First-principles data

hexagonal CdSc₂HfO₆ [P-6m2] | r²SCAN | formation enthalpy: -3.01 eV per atom
trigonal Cs₂TaBr₆ [P-3m1] | LDA | formation enthalpy: -1.81 eV per atom
monoclinic Bi₂SSeTe [Pm] | LDA (remark: doubtful: it includes the strain energy of another functional's geometry) | formation enthalpy: -0.37 eV per atom
monoclinic BiSbSe₃ [C2/m] | HSE (remark: doubtful: it includes the strain energy of another functional's geometry) | formation enthalpy: 0.09 eV per atom
tetragonal Pb₄CdTe₅ [I4/mmm] | WC (remark: doubtful: it includes the strain energy of another functional's geometry) | formation enthalpy: -0.34 eV per atom
trigonal HfTi₂C₂ [P3m1] | WC (remark: doubtful: it includes the strain energy of another functional's geometry) | formation enthalpy: -0.73 eV per atom
Ti2Fe2Rh2GaAl [P-4m2] | PET-OMat-S (machine-learned potential) | formation enthalpy: -0.70 eV per atom
tetragonal UAgSb₂ [P4/nmm] | HSE | formation enthalpy: -0.66 eV per atom
Co9B2Ge4 [I-42m] | GGA-PBEsol | formation enthalpy: -0.29 eV per atom
Pb3Se4 [Pbam] | GGA-PBEsol (remark: doubtful: it relaxed to a cell whose proportions differ from the given one's by over 8%) | formation enthalpy: -0.32 eV per atom
hexagonal BaSi₂ [P6/mmm] | SCAN (remark: doubtful: it includes the strain energy of another functional's geometry) | formation enthalpy: -0.34 eV per atom; vs expt.: BaSi2 (Pnma): formation enthalpy -140 kJ/mol (powder, Knudsen effusion vapour pressures)
orthorhombic La₂Al₂Ge [Cmcm] | MS1 (remark: doubtful: it includes the strain energy of another functional's geometry) | formation enthalpy: -0.69 eV per atom
cubic GaSe [Fm-3m] | LDA | formation enthalpy: -0.42 eV per atom; vs expt.: GaSe (phase not stated): formation enthalpy -38 kcal/mol (298 K)
trigonal In₂Al₄P₃As₃ [P3m1] | PET-OMAD-S (machine-learned potential) | formation enthalpy: -0.38 eV per atom
In3Al2P3As2 [Cm] | WC (remark: doubtful: it includes the strain energy of another functional's geometry) | formation enthalpy: -0.32 eV per atom
Zr2Ga3 [Cmcm] | r²SCAN | formation enthalpy: -0.64 eV per atom
WPS5 [C2/c] | AM05 (remark: doubtful: it includes the strain energy of another functional's geometry) | formation enthalpy: -0.22 eV per atom
tetragonal AuCu₂Hg [I-4m2] | r²SCAN | formation enthalpy: 0.08 eV per atom
Heusler MnCo₂Si [Fm-3m] | OFR2 | formation enthalpy: -0.50 eV per atom; vs expt.: formation enthalpy -169 kJ/mol (at 298 K, by direct synthesis calorimetry)
cubic HfPdRuGa [F-43m] | optB88-vdW (remark: doubtful: it includes the strain energy of another functional's geometry) | formation enthalpy: -0.62 eV per atom
CdCuMg2O4 [Pmm2] | r²SCAN+rVV10 | formation enthalpy: -1.69 eV per atom
Bi2Ge2Se7 [C2/m] | r²SCAN | formation enthalpy: -0.13 eV per atom
orthorhombic ordered WS₀.₅Se₁.₅ [Pmm2] | SOGGA (remark: doubtful: it includes the strain energy of another functional's geometry) | formation enthalpy: -0.63 eV per atom
tetragonal YTi₄Mn₅ [P4/mmm] | r²SCAN (remark: doubtful: it includes the strain energy of another functional's geometry) | formation enthalpy: 0.00 eV per atom
rhombohedral SbS₂H [R3m] | r²SCAN (remark: doubtful: it includes the strain energy of another functional's geometry) | formation enthalpy: 0.49 eV per atom
rhombohedral HgIn₄P₄Te [R3m] | LDA (remark: doubtful: it includes the strain energy of another functional's geometry) | formation enthalpy: -0.17 eV per atom
monoclinic Cu₃SbTe₄ [C2/m] | r²SCAN-L (remark: doubtful: it includes the strain energy of another functional's geometry) | formation enthalpy: 0.01 eV per atom
LaH2I [R-3m] | LDA (remark: doubtful: it includes the strain energy of another functional's geometry) | formation enthalpy: -1.19 eV per atom
TiTa2Ge6 [C222] | r²SCAN | formation enthalpy: -0.28 eV per atom
tetragonal Cd₂SnMg₂Se₅ [I4mm] | r²SCAN-L (remark: doubtful: it includes the strain energy of another functional's geometry) | formation enthalpy: -0.84 eV per atom
tetragonal ZrMoSi [I4/mmm] | optPBE-vdW (remark: doubtful: it includes the strain energy of another functional's geometry) | formation enthalpy: -0.60 eV per atom
V2Ni3Zn [P4/mmm] | GGA-PBEsol | formation enthalpy: -0.23 eV per atom